Computed values

crystal & symmetry & system & functional & theoretical minimum vertical band gap [eV] & expt. \\
\hline
Sr2ScTaO6 & P4/mmm & - & HSE06 & 4.546 & - \\
BN & P-6m2 & +0.5% uniaxial strain along [0001] & r2SCAN & 5.147 & BN (hexagonal layered, P63/mmc): smallest direct gap 6.36 eV (film, 300 K, photocurrent excitation spectroscopy) \\